DFT results

optPBE-vdW gives K2Li4BiAs (space group Pmm2, no. 25) a formation enthalpy of -0.59 eV per atom.

rev-vdW-DF2 predicts that As2Se3 (space group P-3m1, no. 164) has a formation enthalpy of -0.12 eV per atom. Experiment gives As2Se3 (P21/c) a formation enthalpy of -85.9 kJ/mol (at 298 K, by fluorine combustion calorimetry).